[GGA-PBE] NaLiTa2O6 (R3), Vac_{Ta}^{0} (site 1 of 2), 40-atom simulation cell, with respect to the elemental phases (remark: doubtful: it includes the strain energy of another functional's geometry): defect formation enthalpy ΔHf = 16.98 eV
[r²SCAN] wurtzite-derived β-CuGaO2, (100) surface plane, slab thickness = 10.7 Å: theoretical E_gap = 0.51 eV; vs measured: bulk CuGaO2 (Pna21): band gap 1.47 eV (powder, diffuse reflectance absorption edge)
[GGA-PBEsol] FeCo2 (Cmcm): a-axis lattice constant = 2.444 Å, b-axis length = 12.88 Å, lattice constant c = 4.067 Å, ρ = 9.015 g/cc, average nearest-neighbor distance = 2.440 Å, minimum interatomic distance = 2.438 Å
[GGA-PBEsol] Cs6YSc2As3Se3 (P-62m): ρ = 3.975 g/cc, average nearest-neighbor distance = 3.046 Å, a-axis lattice constant = 7.947 Å, lattice constant c = 10.98 Å, mean bond length at the Y site for 3-fold coordination = 2.758 Å, mean bond length at the Sc site for 3-fold coordination = 2.596 Å
[PBEsol+D3] ordered AlP0.5As0.5 (R3m), Zn_{Al} (next to 4 As), substituted fraction x = 1/16 (remark: doubtful: it includes the strain energy of another functional's geometry): substitution energy = 1.16 eV
[GGA-PBE] rock-salt NbC (Fm-3m), (001) surface plane, slab thickness = 8.9 Å (remark: doubtful: it includes the strain energy of another functional's geometry): specific surface energy = 1.30 J/m²; vs measured: NbC (Fm-3m): mean surface energy 2.35 J/m²
[GGA-PBE] GaAlPSb (R3m): K0 = 61 GPa
[optB88-vdW] HfZr2N3 (P-3m1), (10-10) surface plane, slab thickness = 5.6 Å: density of electronic states g(E) within roughly 0.2 eV on either side of the Fermi level = 0.506 states/eV per atom
[r2SCAN+rVV10] L12 Ni3Pt: net spin moment = 0.71 Bohr magnetons per atom; vs measured: saturation moment per atom 0.38 μB (Cu3Au type (L1_2), ordered, annealed, ordered; extrapolated to 0 K)
[GLLB-SC] lonsdaleite (C) (P6_3/mmc): theoretical Eg^dir = 6.198 eV; vs measured: C (diamond, Fd-3m): smallest direct gap 7.0 eV (approximate, optical spectrum threshold)
[PBE+D3(BJ)] BiSb3Se2Te4 (Cm): mean interlayer distance = 9.809 Å
[HSE] 4H-ZnS: theoretical largest energy gap near the Fermi level = 3.530 eV, theoretical energy separation between the highest filled and lowest empty states = 3.530 eV; vs measured: band gap 3.85 eV (4H)